ordered Zn₀.₂₅Hg₀.₇₅P₂ (C2/m) / r2SCAN+D3(BJ) / volume 20.0 Å3/atom
TiNiZn5 (P4/mmm), +0.8% biaxial strain in the (001) plane / PBEsol / density of electronic states g(E) within roughly 0.2 eV on either side of the Fermi level 0.445 states/eV per atom / mean in-plane stress σ∥ (positive = tensile) 0.635 GPa
β-PdCu / GW (G₀W₀@PBEsol) / calculated VBM–CBM gap 0.00 eV [experiment: band gap = 0 eV (metallic, no gap)]
Ba₂Sr₂Se₃Te (Pmmm), (001) plane strained biaxially by +2% / SevenNet-0 (machine-learned potential) / volume 36.9 Å3/atom
MoIr₃Al₂ (P4/mmm) / LDA / density of electronic states g(E) within roughly 0.2 eV on either side of the Fermi level 0.282 states/eV per atom
KRb₃Li₄Te₄ (I4mm), (001) plane strained biaxially by -0.5% / WC / volume 31.1 Å3/atom
SrPt₄Bi₆ (C2/c) / MACE-MPA-0 (machine-learned potential) / formation energy per atom -0.38 eV atom⁻¹
TlIBr₆ (R-3m) / WC / volume 37.0 Å3/atom
FeCoNi (Amm2) / r²SCAN / net magnetic moment μ 1.75 μB/atom [experiment: Fe0.333Co0.333Ni0.333 (alloy, Fm-3m): saturation moment per atom = 1.702 μB (5 K, SQUID magnetometry)]
La₂Au₃AlSn₄ (P-4m2) / r²SCAN / density of electronic states g(E) within roughly 0.2 eV on either side of the Fermi level 0.261 states/eV per atom
Hf₂NbSnS₈ (P2/m) / rVV10 / density of electronic states g(E) within roughly 0.4 eV on either side of the Fermi level 0.278 states/eV per atom / VRH shear modulus G 23.82 GPa / Young's modulus E in the Hill approximation 59.27 GPa / Poisson's ratio (Hill) 0.244
Co3CuIn2 (P3m1) / PBEsol / volume 14.2 Å3/atom